In1 N2 Sc1 [P4/mmm] by DFT-PBEsol -> Debye characteristic temperature from elastic data 621.7 K
C1 Hf1 N1 Ti1 [P4/mmm] by MACE-MPA-0 (machine-learned potential) -> ΔE_f -1.42 eV per atom
B32 lithium aluminide, biaxially strained by -1% in the (001) plane by DFT-PBE -> computed energy gap 0.00 eV [observed: unstrained LiAl (NaTl type, Fd-3m): band gap = 0 eV (metallic, no gap)]
breithauptite (nickel monoantimonide) [P6₃/mmc] by DFT-PBEsol -> resistivity–mean free path product in the basal plane 9.252 10⁻¹⁶ Ω m², c-axis resistivity–mean free path product 10.20 10⁻¹⁶ Ω m²
Al1 As3 B1 Ga1 [P3m1], biaxially strained by +2% in the (11-20) plane by HSE03 -> computed E_g^dir 0.583 eV
cubic cadmium(II) sulfide [F-43m], biaxially strained by -1.5% in the (111) plane by HSE06@PBE -> computed energy gap 2.01 eV [observed: unstrained CdS (sphalerite, F-43m): band gap = 2.4 eV]
rock-salt lanthanum monosulphide, biaxially strained by -0.8% in the (001) plane by DFT-r2SCAN -> atomic volume 25.2 Å3/atom [observed: unstrained LaS (Fm-3m): volume = 25.08 Å³/atom (diffraction)]
Na1 P2 Ta1 [R-3m] by SevenNet-l3i5 (machine-learned potential) -> second-order elastic constant C44 42.10 GPa, Poisson's ratio from the Hill-averaged bulk and shear moduli 0.320, polycrystalline longitudinal sound velocity 4.304 km/s, transverse wave speed c_T in a polycrystalline solid 2.216 km/s, Debye characteristic temperature from elastic data 275.9 K